DFT results

With PET-OMat-S (machine-learned potential), we obtain for tetragonal Ti$_2$Co (space group No. 140) a volume per atom of 14.8 Å³ per atom. Experimentally, Ti2Co (Fd-3m) has a volume of 12.70 Å³/atom (diffraction).